When a 2D sheet of NbWS₄ (space group #8) (1 layer) is calculated with LDA, the work function is 6.22 eV.

When the point defect Pb(Ba)⁰ in Ba₂PbRuO₆ (space group #87) (30-atom cell) is calculated with HSE06, the net spin moment of the cell is 10.02 μB and the largest spin moment on one atom is 1.973 μB.

When the point defect Cu(Ag) in BaAg₂F₈ (space group #97) (1 in 6) is calculated with HSE06, the mean distance from the doped site to its 4 nearest neighbours is 1.749 Å and the change in volume per atom is -2.146 %.

We ran PBEsol+DMFT on the Ni₈SnAs₂ (001) surface (space group #2) (6.0 Å film) and found that its largest lasting moment of a d shell in the paramagnet is 0.230 μB, its largest instantaneous moment of a d shell is 1.006 μB and its mass enhancement of the quasiparticles is 1.758.

We ran PBEsol on rubidium manganese bromide (RbMnBr₃) (space group #194) (remark: not the ground state) and found that its magnetic moment is 1.00 μB/atom.

We ran r2SCAN on Fe substituting for Co in Co2CuSi2 (space group P4/mbm) (1 in 12) and found that its substitution energy is 0.58 eV.

We ran HSE06 on the SrPtGa₃ (100) surface (space group #107) (8.7 Å film) and found that its calculated band gap is 0.00 eV.

When the point defect V(Sc)⁰ in Sc₂CuAl (space group #123) (32-atom cell, from the pure elements) is calculated with MACE-MPA-0 (machine-learned potential), the formation energy is 1.82 eV.

When the RbMgMnCl₆ (100) surface (space group #5) (13.0 Å film) is calculated with HSE06, the magnetic moment is 0.44 μB/atom.

When the Mg₃YZn₃ (0001) surface (space group #176) (9.1 Å film) is calculated with PBEsol, the surface energy is 0.94 J/m2.

When SnGe₃C₆ (space group #160) is calculated with SG4, the density of states within about 0.4 eV of the Fermi level is 0.166 states/eV per atom.

When YAl2InN4 (space group C2/m) is calculated with PBEsol, the mean electronic relative permittivity is 7.770 and the long-wavelength refractive index (mean over directions) is 2.788.

We ran PBEsol+DMFT on CrPt₆Cu (space group #225) and found that its largest lasting moment of a d shell in the paramagnet is 3.725 μB and its largest instantaneous moment of a d shell is 3.921 μB.

We ran r2SCAN on the point defect Si(Ge) (4-fold site) in ZrCuGe₂ (space group #129) (1 in 16) and found that its lattice constant a is 3.779 Å, its lattice constant c is 9.205 Å, its mean distance from the doped site to its 4 nearest neighbours is 2.387 Å and its change in volume per atom is -0.377 %.

We ran HSE06 on the point defect Cl(S) (site 3 of 5) in a sheet of Hf₃Ti₂S₁₀ (1 in 20) (remark: doubtful) and found that its work function is 5.51 eV.

When a 2D sheet of Ag₂CdP₂S₆ is calculated with vdW-DF2, the electron affinity is 4.47 eV.

We ran r2SCAN on the MgRhZn (001) surface (space group #139) (13.6 Å film) (remark: doubtful) and found that its density of states within about 0.2 eV of the Fermi level is 0.443 states/eV per atom.

We ran r2SCAN on Ta₃S₄ (space group #176) and found that its density of states within about 0.4 eV of the Fermi level is 0.372 states/eV per atom.

We ran r2SCAN on the point defect Cd(Au) (site 1 of 3) in Ni₃Au₅ (space group #65) (1 in 20) and found that its density of states within about 0.4 eV of the Fermi level is 0.909 states/eV per atom, its spin polarisation near the Fermi level is -57.51 %, its net spin moment of the cell is 5.402 μB and its largest spin moment on one atom is 0.768 μB.

We ran PBEsol on Si substituting for Ga in CuAu-ordered Ga2PAs (space group P-4m2) (under +1% of biaxial strain in the (001) plane, 12.5% Si) and found that its calculated widest gap near the Fermi level is 0.539 eV and its calculated gap between filled and empty levels is 0.000 eV. In the lab, undoped Ga2PAs (alloy, F-43m) shows a band gap of 2.0 eV (300 K).

We ran SG4 on Bi substituting for Sn (next to 1 Ge and 3 Sn) in Sn5Ge4Si3 (space group Cm) (1 in 15) and found that its density of states within about 0.4 eV of the Fermi level is 0.234 states/eV per atom.

We ran r²SCAN+SOC on Nb₂RuTe₄ (space group #12) (remark: doubtful: it includes the strain energy of another functional's geometry) and found that its formation energy is -0.39 eV/atom.

When the PtTe₅ (100) surface (space group #10) (5.1 Å film) is calculated with LDA (remark: doubtful), the work function is 5.05 eV.

We ran HSE06 on the point defect Mg(Ge)⁰ in Mg₂Rh₃Ge₂ (space group #166) (28-atom cell, from the pure elements) (remark: doubtful: it includes the strain energy of another functional's geometry) and found that its formation energy is 0.72 eV.